DFT results

We ran r2SCAN on GeInPdPt4 (space group P4/mmm) and found that its shear modulus G is 67.5 GPa, its E is 182 GPa, its Poisson's ratio (μ) is 0.35, its calculated density is 15.7 g/cm³, its B is 201 GPa and its AU is 0.48.
When Au2In2Y (space group Pmmn) is calculated with r2SCAN, the shear modulus G is 25.6 GPa, the E is 69.4 GPa, the Poisson's ratio (μ) is 0.36, the calculated density is 10.2 g/cm³, the B is 81.4 GPa and the AU is 0.17.
We ran r2SCAN on ScSn2 (space group Cmcm) and found that its shear modulus G is 40.9 GPa, its E is 102 GPa, its Poisson's ratio (μ) is 0.25, its calculated density is 6.62 g/cm³, its B is 67.5 GPa and its AU is 0.40.
When YZnAl2 (space group Cmcm) is calculated with r2SCAN, the shear modulus G is 57.5 GPa, the E is 140 GPa, the Poisson's ratio (μ) is 0.22, the calculated density is 4.48 g/cm³, the B is 83.2 GPa and the AU is 0.40.
We ran r2SCAN on Ba5O11Ru2 (space group C2/c) and found that its shear modulus G is 42.1 GPa, its E is 110 GPa, its Poisson's ratio (μ) is 0.30, its calculated density is 6.34 g/cm³, its B is 88.7 GPa and its AU is 0.36.
When NiSn4Y2 (space group Amm2) is calculated with r2SCAN, the shear modulus G is 35.3 GPa, the E is 91.2 GPa, the Poisson's ratio (μ) is 0.29, the calculated density is 7.06 g/cm³, the B is 72.7 GPa and the AU is 0.41.
When Ca6MgAl (space group I4/mmm) is calculated with r2SCAN, the shear modulus G is 14.8 GPa, the E is 36.5 GPa, the Poisson's ratio (μ) is 0.24, the calculated density is 1.71 g/cm³, the B is 23.0 GPa and the AU is 1.6.
When YPdCuSi2 (space group I-4m2) is calculated with r2SCAN, the shear modulus G is 67.9 GPa, the E is 174 GPa, the Poisson's ratio (μ) is 0.28, the calculated density is 6.42 g/cm³, the B is 133 GPa and the AU is 0.18.
We ran r2SCAN on Na2RbSi17 (space group Fd-3m) and found that its shear modulus G is 56.0 GPa, its E is 137 GPa, its Poisson's ratio (μ) is 0.22, its calculated density is 2.52 g/cm³, its B is 82.0 GPa and its AU is 0.01.
We ran r2SCAN+rVV10 on Na3NpO4(OH)2·6H2O (space group C2/c) and found that its shear modulus G is 16.0 GPa, its E is 41.9 GPa, its Poisson's ratio (μ) is 0.31, its calculated density is 3.12 g/cm³, its B is 35.9 GPa and its AU is 0.28.
We ran r2SCAN on Zr6In2S (space group Fm-3m) and found that its shear modulus G is 40.2 GPa, its E is 107 GPa, its Poisson's ratio (μ) is 0.33, its calculated density is 6.67 g/cm³, its B is 105 GPa and its AU is 0.45.
When ordered Ta1.5Nb0.5Co (space group Fmm2) is calculated with r2SCAN, the shear modulus G is 78.0 GPa, the E is 210 GPa, the Poisson's ratio (μ) is 0.35, the calculated density is 13.6 g/cm³, the B is 230 GPa and the AU is 0.47.
When O6PuRb5 (space group C2/m) is calculated with r2SCAN, the shear modulus G is 18.1 GPa, the E is 46.5 GPa, the Poisson's ratio (μ) is 0.28, the calculated density is 5.23 g/cm³, the B is 35.5 GPa and the AU is 1.2.
We ran r2SCAN on Ca7Sr5 (space group Pmm2) and found that its shear modulus G is 6.8 GPa, its E is 17.6 GPa, its Poisson's ratio (μ) is 0.30, its calculated density is 2.05 g/cm³, its B is 14.6 GPa and its AU is 3.4.
When MoNiP (space group Pnma) is calculated with r2SCAN, the shear modulus G is 77.7 GPa, the E is 211 GPa, the Poisson's ratio (μ) is 0.36, the calculated density is 8.46 g/cm³, the B is 251 GPa and the AU is 1.4. Experimentally, MoNiP (ordered Fe2P (C22) type, P-62m) has a density of 8.26 g/cm³ (measured density).
When GaLa6Zn2 (space group Fmmm) is calculated with r2SCAN, the shear modulus G is 22.6 GPa, the E is 56.3 GPa, the Poisson's ratio (μ) is 0.25, the calculated density is 6.26 g/cm³, the B is 36.5 GPa and the AU is 0.54.
When Bi4SiY5 (space group I4/m) is calculated with r2SCAN+rVV10, the shear modulus G is 31.5 GPa, the E is 80.9 GPa, the Poisson's ratio (μ) is 0.28, the calculated density is 7.28 g/cm³, the B is 62.1 GPa and the AU is 2.0.
When AgAu3Cu2 (space group P4/mmm) is calculated with r2SCAN, the shear modulus G is 28.3 GPa, the E is 79.6 GPa, the Poisson's ratio (μ) is 0.41, the calculated density is 14.8 g/cm³, the B is 145 GPa and the AU is 2.7.
When NiRh2Ta (space group P4/mmm) is calculated with r2SCAN, the shear modulus G is 137 GPa, the E is 351 GPa, the Poisson's ratio (μ) is 0.28, the calculated density is 13.5 g/cm³, the B is 266 GPa and the AU is 0.38.
When Cu4Zn5 (space group I4/mmm) is calculated with r2SCAN, the shear modulus G is 32.1 GPa, the E is 88.9 GPa, the Poisson's ratio (μ) is 0.38, the calculated density is 8.50 g/cm³, the B is 128 GPa and the AU is 27.
We ran r2SCAN on Cu4RuSc5 (space group P4/mmm) and found that its shear modulus G is 47.1 GPa, its E is 123 GPa, its Poisson's ratio (μ) is 0.30, its calculated density is 5.72 g/cm³, its B is 104 GPa and its AU is 0.05.
We ran r2SCAN+U on monoclinic lithium iron silicate (space group P2_1/c) and found that its shear modulus G is 46.1 GPa, its E is 119 GPa, its Poisson's ratio (μ) is 0.29, its calculated density is 3.22 g/cm³, its B is 89.1 GPa and its AU is 0.43.
We ran r2SCAN on AgPdSc2 (space group P4/mmm) and found that its shear modulus G is 34.2 GPa, its E is 92.4 GPa, its Poisson's ratio (μ) is 0.35, its calculated density is 6.69 g/cm³, its B is 103 GPa and its AU is 0.22.
When Sr2Au4Zn3In (space group P-4m2) is calculated with r2SCAN, the shear modulus G is 14.3 GPa, the E is 40.2 GPa, the Poisson's ratio (μ) is 0.41, the calculated density is 9.54 g/cm³, the B is 71.7 GPa and the AU is 1.4.
When AgAu2Zr (space group Pmmn) is calculated with r2SCAN, the shear modulus G is 41.5 GPa, the E is 114 GPa, the Poisson's ratio (μ) is 0.37, the calculated density is 13.5 g/cm³, the B is 144 GPa and the AU is 0.90.
We ran r2SCAN on As2BiO8Y (space group I-4m2) and found that its shear modulus G is 47.8 GPa, its E is 128 GPa, its Poisson's ratio (μ) is 0.34, its calculated density is 5.83 g/cm³, its B is 127 GPa and its AU is 3.1.
When Cu4NiS7Si2 (space group P1) is calculated with r2SCAN, the shear modulus G is 39.2 GPa, the E is 102 GPa, the Poisson's ratio (μ) is 0.31, the calculated density is 4.05 g/cm³, the B is 88.3 GPa and the AU is 0.80.
We ran r2SCAN+rVV10 on Ba5P2O2 (space group Ima2) and found that its shear modulus G is 17.5 GPa, its E is 46.3 GPa, its Poisson's ratio (μ) is 0.33, its calculated density is 4.69 g/cm³, its B is 44.6 GPa and its AU is 0.19.
We ran r2SCAN on Cu4GaLa2Si3 (space group P-4m2) and found that its shear modulus G is 63.9 GPa, its E is 160 GPa, its Poisson's ratio (μ) is 0.25, its calculated density is 6.59 g/cm³, its B is 108 GPa and its AU is 0.50.
We ran r2SCAN+U+rVV10 on titanium oxybromide (space group Pmmn) and found that its shear modulus G is 26.9 GPa, its E is 66.5 GPa, its Poisson's ratio (μ) is 0.24, its calculated density is 4.22 g/cm³, its B is 31.0 GPa and its AU is 4.1. In experiments on TiOBr (Pmmn), the density is 4.24 g/cm³ (orthorhombic, X-ray diffraction) and the bulk modulus is 33.7 GPa (orthorhombic layered oxyhalide, ambient-pressure phase, 300 K, synchrotron x-ray powder diffraction).
When C9H10AgNO3 (space group P2_1) is calculated with r2SCAN+rVV10, the shear modulus G is 6.8 GPa, the E is 18.4 GPa, the Poisson's ratio (μ) is 0.34, the calculated density is 2.12 g/cm³, the B is 15.1 GPa and the AU is 4.8.
When AsGeHf2 (space group R-3m) is calculated with r2SCAN, the shear modulus G is 74.5 GPa, the E is 187 GPa, the Poisson's ratio (μ) is 0.26, the calculated density is 10.6 g/cm³, the B is 128 GPa and the AU is 1.3.